DFT results

HSE06@PBE gives the (001) surface plane of tetragonal lithium hexafluoroplatinate(IV) (Li₂PtF₆) in #136 (18.3 Å thick) a calculated smallest direct gap of 4.616 eV. PBE+U predicts that a sheet of InCr3O4Cl4 in Fmm2 (1 layer) has a net magnetic moment of 0.75 μB per atom. r2SCAN predicts that the Ti_{V} defect in cubic vanadium carbide (1 out of 16) has a lattice constant a of 4.159 Å, a mean distance from the doped site to its 6 nearest neighbours of 2.104 Å and a change in volume per atom of 0.786 %. rev-vdW-DF2 predicts that a sheet of MgSn3O4 in I4mm (1 layer) has a cleavage energy of 0.35 J/m². HSE06@PBE gives a freestanding sheet of hexagonal boron nitride (BN) in #187 (5-layer) a calculated band gap of 5.70 eV. As measured, BN (P-6m2) has an optical gap of 5.83 eV (film, 1 layer, UV-vis absorption). PBE predicts that an orthorhombic ZnMgO₂(100) slab in #31 (9.9 Å thick) has a calculated smallest direct gap of 2.144 eV. In the lab, ZnMgO2 (alloy, P63mc) shows a band gap of 4.5 eV (film). LDA gives F substituting for O (site 5 of 5) in GeSiO4 in C2 (1 in 24) (remark: doubtful: it includes the strain energy of another functional's geometry) a substitution energy of 2.61 eV. r2SCAN predicts that a (001) film of LaC2 (about 13 Å thick) has a density of states within about 0.2 eV of the Fermi level of 0.317 states/eV per atom. HSE06@PBE gives trigonal Ga₂PAs in #156 a calculated smallest direct gap of 1.531 eV. When GaP0.5As0.5 (alloy, F-43m) is measured, the smallest direct gap is 2.04 eV (polycrystal, 1e+17 carriers per cm³, 300 K, electroreflectance). PBEsol gives hcp gadolinium a lattice constant a of 3.562 Å, a lattice constant c of 5.701 Å, a density of 8.335 g/cm³, a mean distance to the nearest neighbour of 3.515 Å and a shortest distance between two atoms of 3.515 Å. Experiment gives it a = 3.631, c = 5.777 Å (hcp, 293 K) and a density of 7900.4 kg/m³ (298 K). PBE predicts that a monoclinic TiHfSi₂(010) slab in #11 (3.7 Å thick) has a work function of 4.23 eV. PET-OMat-S (machine-learned potential) predicts that triclinic AgAuPt₃ in #2 has a formation energy of 0.02 eV per atom. optB88-vdW gives the neutral Vac_{Mo} defect in orthorhombic MoSSe in #62 (24-atom cell, μi = μi(pure element)) (remark: doubtful: it includes the strain energy of another functional's geometry) a formation energy of 5.15 eV. PBE0 gives the neutral Vac_{O} defect in antiperovskite PbSr₃O in #221 (40-atom host supercell) a calculated widest gap near the Fermi level of 0.816 eV and a calculated gap between filled and empty levels of 0.816 eV. MACE-MPA-0 (machine-learned potential) predicts that the O_{P} defect (next to 2 Al and 2 Ga) in tetragonal AlGa₂InP₄ in #115 (1 out of 16) has a substitution energy of -1.76 eV. PBEsol predicts that tetragonal Pd₂EuSi₂ in #139 has a largest spin moment on one atom of 6.415 μB. PET-OMat-S (machine-learned potential) gives SrCaN in P2/m a formation energy of -0.68 eV per atom. PET-MAD-S 1.6 (machine-learned potential) predicts that the (101̄1) surface plane of rhombohedral silver (Ag) in #166 (9.8 Å thick) has a surface energy of 0.96 J/m². Measurements on Ag (Fm-3m) find a mean surface energy of 1.14 J/m². r²SCAN+SOC gives the neutral Nb_{Ta} defect in hexagonal NbTaS₄ in #187 (24-atom host supercell) (remark: doubtful: the cells may differ in a second way, such as a distortion that only some of them made, so their differences needn't come from the stated change) a density of states within about 0.4 eV of the Fermi level of 0.598 states/eV per atom. r2SCAN gives the (100) surface of TiVO4 in Pmn21 (8.7 Å film) a density of states within about 0.2 eV of the Fermi level of 0.164 states/eV per atom, a spin polarisation near the Fermi level of 99.98 % and a largest spin moment on one atom of 0.915 μB. PBEsol gives TlTaS3 in Pnma a volume of 22.3 Å³ per atom. Measurements on TlTaS3 (Pnma) find a volume of 22.97 Å³/atom (diffraction). HSE06@PBE predicts that a scheelite-type zirconium germanate(001) slab (7.9 Å thick) has an electron affinity of 3.00 eV. PBE gives monoclinic Nb₄Ta₂C₃ in #8 a density of states within about 0.4 eV of the Fermi level of 0.421 states/eV per atom. r2SCAN predicts that the N_{O} defect (2-fold site) in low kalsilite (AlKSiO₄) (4.17% N doping) (remark: doubtful) has a largest spin moment on one atom of 0.549 μB.